{"formula": "ThCr2Si2-type ScCo2Si2(103) surface", "case": "slab: large", "xc": "r2SCAN", "r2SCAN-calculated chlorine adsorption energy ΔE_Cl [eV]": -1.81, "adsorption energy of OH calculated with the r²SCAN functional [eV]": -1.65, "ΔE(Cl*) − ΔE(OH*) computed with r2SCAN [eV]": -0.161}
{"formula": "Cu2CdSnTeSe3", "sg": "Cm", "xc": "r2SCAN", "ΔHf [eV atom⁻¹]": -0.40}
{"formula": "Ba3(BO3)2(0001) surface", "sg": "R-3c", "xc": "r2SCAN", "adsorption energy of H2O at a cation site [eV]": -1.01, "adsorption energy of CO at a cation site [eV]": -0.22, "CO adsorption energy minus H2O adsorption energy on a metal/metalloid cation [eV]": 0.79}
{"formula": "UCl4F", "sg": "I4/m", "xc": "r²SCAN+rVV10", "maximum local magnetic moment [μB]": 1.00, "net magnetization [T]": 0.00, "E(lowest non-FM order) − E(FM) [meV per magnetic atom]": -1}
{"formula": "Ta6NbW3", "sg": "P2_1/m", "xc": "r2SCAN", "density ρ [g/cm3]": 16.62, "energy above the convex hull of competing phases [meV atom⁻¹]": 16, "cohesive energy [eV atom⁻¹]": 7.86, "DOS at the Fermi level [per eV per atom]": 0.95}
{"formula": "LiPt2Ge", "sg": "Cmcm", "xc": "r2SCAN", "bulk modulus K [GPa]": 139}
{"formula": "Li2SrSe2", "sg": "P-3m1", "xc": "r²SCAN+rVV10", "bulk modulus K [GPa]": 40}
{"formula": "Y7Al24WO48", "sg": "C2", "xc": "r2SCAN", "remark": "the magnetic order is undecided", "total magnetic moment per atom [Bohr magnetons per atom]": 0.04}
{"formula": "Cu2SiSeS2", "sg": "Cmc2_1", "xc": "HSE06", "theoretical electronic band gap [eV]": 2.22}
{"formula": "SrAl2O4", "sg": "R-3m", "observed": "SrAl2O4 (P21): band gap = 6.5 eV", "xc": "r2SCAN", "theoretical electronic band gap [eV]": 2.93}
{"formula": "KHo(CO3)2", "sg": "C2/c", "case": "(110) surface", "xc": "r2SCAN", "surface energy σ [J/m2]": 0.54}
{"formula": "ZrNbP", "sg": "Pnma", "xc": "r2SCAN", "theoretical electronic band gap [eV]": 0.00}
{"formula": "FeRh4", "sg": "I4/m", "xc": "r2SCAN", "ΔHf [eV atom⁻¹]": -0.07}
{"formula": "Ce2Nd2O7", "sg": "Cmcm", "xc": "r2SCAN", "self-trapping energy for holes [eV]": 0.45, "self-trapped hole level depth [eV]": 1.25}
{"formula": "SrLaNiRuO6(110) surface", "sg": "Cm", "xc": "r2SCAN", "remark": "may be polar", "surface energy σ [J/m2]": 1.28}
{"formula": "Y2MgGe2", "sg": "P4/mbm", "xc": "r2SCAN", "γ (most stable face and termination) [J/m2]": 1.23, "electron work function for the energetically most favorable surface orientation and termination [eV]": 3.85}
{"formula": "SrPbO3(101) surface", "sg": "P-1", "xc": "r2SCAN", "remark": "perhaps lowered by a distortion", "surface energy σ [J/m2]": 0.71}
{"formula": "Ti2GaGe3(001) surface", "sg": "Amm2", "xc": "r2SCAN", "surface energy σ [J/m2]": 1.22}
{"formula": "ZnCr2O4", "sg": "Fd-3m", "xc": "r2SCAN", "maximum local magnetic moment [μB]": 2.40, "net magnetization [T]": 0.00, "E(lowest non-FM order) − E(FM) [meV per magnetic atom]": -38}
{"formula": "LiCN", "sg": "Pnma", "xc": "r²SCAN+rVV10", "modulus of rigidity (G) [GPa]": 5, "E [GPa]": 12}
{"formula": "La7Y24InO48", "sg": "R-3", "xc": "HSE06", "density ρ [g/cm3]": 5.35, "energy above the convex hull of competing phases [meV atom⁻¹]": 27}
{"formula": "InGa2Te3(20-1) surface", "sg": "C2/m", "xc": "band alignment in G0W0 (on r²SCAN's bands)", "G0W0 ionization potential of the most stable surface [eV]": 5.74, "depth of the G0W0 quasiparticle conduction band edge below the vacuum level [eV]": 3.93}
{"formula": "brownmillerite-type Ca2Al2O5(310) surface", "xc": "r2SCAN", "remark": "may be polar", "surface energy σ [J/m2]": 1.64}
{"formula": "Ca2ZnN2", "sg": "I4/mmm", "case": "neutral N vacancy, N-rich", "xc": "r2SCAN", "ΔEf [eV]": 1.97}
{"formula": "rhombohedral BiFeO3", "sg": "R3c", "case": "neutral Fe vacancy", "xc": "r²SCAN+U", "change in total supercell magnetisation on introducing a vacancy [μB]": 4}
{"formula": "Ag2MgGeTe4", "sg": "I-4", "xc": "r2SCAN", "ΔHf [eV atom⁻¹]": -0.33}
{"formula": "Na32Mn7GaO32", "sg": "P1", "xc": "r²SCAN+U", "density ρ [g/cm3]": 2.94, "energy above the convex hull of competing phases [meV atom⁻¹]": 21}
{"formula": "LiIn3As2S2", "sg": "P-4m2", "case": "interstitial H", "xc": "a hydrogen-like model (on r²SCAN's band mass)", "remark": "a hydrogen-like estimate", "depth of the donor charge transition level from the CBM [eV]": 0.01, "depth of the defect's deepest level from the nearer band edge [eV]": 0.01}
{"formula": "Cu2S", "sg": "P43212", "case": "neutral Cu vacancy, Cu-rich", "xc": "r2SCAN", "ΔEf [eV]": 0.21}
{"formula": "Cu2BeGeTe4", "sg": "I-4", "xc": "HSE06+D3", "average volume per atom [Å^3/atom]": 24.4}
{"formula": "olivine-type Mg2SiSe4", "xc": "G0W0 from r²SCAN (with r²SCAN's spin-orbit coupling added)", "theoretical minimum direct band gap (G0W0+SOC) [eV]": 3.86, "smallest vertical gap minus band gap by single-shot GW including spin-orbit effects [eV]": 0.00}
{"formula": "TiNb3O6(3-1-21) surface", "sg": "R-3", "xc": "r2SCAN", "surface energy σ [J/m2]": 1.15}